Task: estimate the DFT-PBEsol result for Gd2Si2O7 (C2/m) (+1.5% biaxial strain in the (100) plane, other dimensions held).
Answer: maximum local spin moment 6.869 μ_B, energy relative to the unstrained structure 5.128 meV per atom and mean in-plane normal stress in the tension-positive convention 4.018 GPa

Q: What does PBEsol+SOC give for Au₂MnZrSe₄ (Fmm2)?
A: The maximum local spin moment is 4.055 μ_B and the largest absolute orbital contribution to an atom's magnetic moment is 0.010 μ_B.

Q: What does PBEsol+U give for Hg₂MnZnS₂Se₂ (P1)?
A: The maximum local spin moment is 4.491 μ_B.

Q: What does PBEsol+SOC give for ZrVBr6 (P-31m) (at 4.5 GPa)?
A: The maximum local spin moment is 2.292 μ_B and the largest absolute orbital contribution to an atom's magnetic moment is 0.002 μ_B.

Task: estimate the PBEsol+U result for CsLiMnTe₂ (I-4m2) (biaxially strained by +0.8% in the (001) plane) (remark: not the ground state).
Answer: maximum local spin moment 4.537 μ_B

Q: What does TASK give for MnHgCl₂ (C2/m) (biaxially strained by +0.8% in the (010) plane)?
A: The maximum local spin moment is 4.604 μ_B.

Q: What does DFT-HSE06 give for LiFeCl₄ (I-4) (remark: doubtful: it relaxed to a cell whose proportions differ from the given one's by over 8%)?
A: The maximum local spin moment is 4.044 μ_B.

Task: estimate the mBEEF result for V₃GaO₈ (Cm) (ε_[010] = -1.2%, uniaxial).
Answer: maximum local spin moment 1.045 μ_B

Task: estimate the PBEsol+SOC result for HfVSi₂O₇ (C2).
Answer: maximum local spin moment 2.583 μ_B and largest absolute orbital contribution to an atom's magnetic moment 0.049 μ_B

Task: estimate the DFT (LDA) result for HfVI₆ (C2/m).
Answer: maximum local spin moment 2.685 μ_B

Q: What does r2SCAN+D3(BJ)+SOC give for VReS₃Se (P3m1) (in the unit cell of WReS₃Se)?
A: The maximum local spin moment is 0.873 μ_B and the largest absolute orbital contribution to an atom's magnetic moment is 0.161 μ_B.

Q: What does TASK give for Ca₂MnO₃ (P-3m1)?
A: The maximum local spin moment is 4.622 μ_B.

Task: estimate the r2SCAN+rVV10 result for BaFeTeO₆ (P312).
Answer: maximum local spin moment 3.410 μ_B

Q: What does HSEsol give for Na3MnH6 (R-3)?
A: The maximum local spin moment is 1.723 μ_B.

Task: estimate the r2SCAN0 result for Cs₂Pd₂CoS₄ (Fmmm).
Answer: maximum local spin moment 1.127 μ_B

Q: What does DFT (LDA) give for Cd₂MnS₃ (P6₃mc) (in the unit cell of Cd₂ZnS₃)?
A: The maximum local spin moment is 4.167 μ_B.

Task: estimate the DFT (LDA) result for NaFeO₃ (R-3c) (in the unit cell of NaRuO₃).
Answer: maximum local spin moment 2.109 μ_B

Q: What does DFT (LDA) give for Rb₄RhO₄ (C2/m)?
A: The maximum local spin moment is 1.508 μ_B.

Q: What does r2SCAN+rVV10 give for MgMn2Se2Te (Imm2) (on the lattice of MgZn2Se2Te)?
A: The maximum local spin moment is 4.433 μ_B.

Task: estimate the optB88-vdW result for Rb₂MnCl₅Br (I4mm).
Answer: maximum local spin moment 2.865 μ_B

Q: What does LC-ωPBE give for Eu2FeH6 (Fm-3m) (+1% biaxial strain in the (001) plane, other dimensions held)?
A: The maximum local spin moment is 6.863 μ_B, the energy relative to the unstrained structure is 0.991 meV per atom and the mean in-plane normal stress in the tension-positive convention is 1.469 GPa.

Q: What does DFT-HSE06 give for Li₃CeBi₂ (P-3m1) (biaxially strained by -0.75% in the (10-10) plane)?
A: The maximum local spin moment is 0.993 μ_B, the energy relative to the unstrained structure is 1.314 meV per atom and the mean in-plane normal stress in the tension-positive convention is -0.711 GPa.

Task: estimate the SCAN result for ilmenite-type sodium manganese trichloride.
Answer: maximum local spin moment 4.546 μ_B

Q: What does DFT-PBEsol give for Ni₂SnO₄ (Fd-3m) (in the unit cell of Ni₂GeO₄)?
A: The maximum local spin moment is 1.509 μ_B.

Q: What does rMS-RPBEl give for manganese disulphide (R-3m)?
A: The maximum local spin moment is 3.029 μ_B.
Measurements on MnS2 (Pa-3) find an ordered moment of 5 μB (for Mn, 4.2 K).

Q: What does vdW-DF2 give for nickel(II) tungstate (P2/c) (biaxially strained by -1.5% in the (100) plane) (remark: not the ground state)?
A: The maximum local spin moment is 1.568 μ_B, the energy relative to the unstrained structure is 4.323 meV per atom and the mean in-plane normal stress in the tension-positive convention is -3.836 GPa.
In the lab, unstrained NiWO4 (P2/c) shows an ordered moment of 2.25 μB (single crystal, for Ni, single-crystal neutron diffraction).

Q: What does PBEsol+SOC give for MgMn₃STe₃ (C2)?
A: The maximum local spin moment is 4.065 μ_B and the largest absolute orbital contribution to an atom's magnetic moment is 0.034 μ_B.

Task: estimate the DFT-HSE06 result for MnCr2Se4 (P-1).
Answer: maximum local spin moment 4.347 μ_B

Task: estimate the TM result for caesium hexafluoroosmate(V) (R-3m).
Answer: maximum local spin moment 2.213 μ_B

Q: What does DFT-r2SCAN give for AgMn₂GaTe₄ (I-42m) (in the unit cell of AgZn₂GaTe₄)?
A: The maximum local spin moment is 4.491 μ_B.

Task: estimate the r2SCAN+D3(BJ) result for VIn₃O₄Cl₄ (Fmm2).
Answer: maximum local spin moment 1.632 μ_B

Task: estimate the DFT-HSE06 result for La2GdAl3Te6 (P1).
Answer: maximum local spin moment 6.911 μ_B